First-principles data

SnGeO4 in Cmmm | HSEsol | calculated largest spacing between adjacent energy levels near the Fermi level 2.341 eV | calculated energy gap between occupied and unoccupied states 2.341 eV
LuScTa2O8 in C2, neutral tantalum vacancy defect (site 1 of 2), 24 atoms per supercell | r2SCAN meta-GGA | calculated largest spacing between adjacent energy levels near the Fermi level 2.762 eV | calculated energy gap between occupied and unoccupied states 0.109 eV
InAl3N4 in P3m1, neutral aluminum on the indium site, 32 atoms per supercell | SCAN | calculated largest spacing between adjacent energy levels near the Fermi level 2.232 eV | calculated energy gap between occupied and unoccupied states 2.232 eV
CdZn2Te3 in P3m1 | DFT-LDA | calculated largest spacing between adjacent energy levels near the Fermi level 0.838 eV | calculated energy gap between occupied and unoccupied states 0.838 eV
Ge5SiN8 in Pm | r2SCAN meta-GGA | calculated largest spacing between adjacent energy levels near the Fermi level 3.019 eV | calculated energy gap between occupied and unoccupied states 3.019 eV
In2Ga2S3Se in P3m1, neutral In vacancy (next to 1 Ga and 3 S), 32-atom cell | vdW-DF-cx | calculated largest spacing between adjacent energy levels near the Fermi level 0.809 eV | calculated energy gap between occupied and unoccupied states 0.000 eV
GeSi5N8 in I-4, antimony-for-silicon substitution (site 2 of 2), on 1 of 10 sublattice sites | HSE06+D3(BJ) | calculated largest spacing between adjacent energy levels near the Fermi level 1.562 eV | calculated energy gap between occupied and unoccupied states 0.726 eV | net μ_spin per cell 0.996 Bohr magnetons | max. atomic spin moment ms 0.174 Bohr magnetons
Pb2SeTe in R-3m, iodine-for-selenium substitution, on 1 of 7 sublattice sites | GGA-PBE | calculated largest spacing between adjacent energy levels near the Fermi level 0.551 eV | calculated energy gap between occupied and unoccupied states 0.000 eV; vs experiment: undoped PbSe0.5Te0.5 (alloy, Fm-3m): band gap 0.3 eV (300 K, optical gap)